A 2D sheet of 3R-moly disulfide (3L) was studied in HSE06 (remark: doubtful), where its ionization potential equals 5.81 eV. In experiments on MoS2 (2H monolayer, P63/mmc), the ionisation energy is 6.02 eV (monolayer, UPS).
wurtzite aluminium nitride(11-20) (7.8 Å slab) was studied in PBE, where its ionization potential equals 5.65 eV. When AlN (P63mc) is measured, the ionisation energy is 9.5 eV (air-exposed epitaxial film, unchanged after sputter and anneal, synchrotron ARUPS).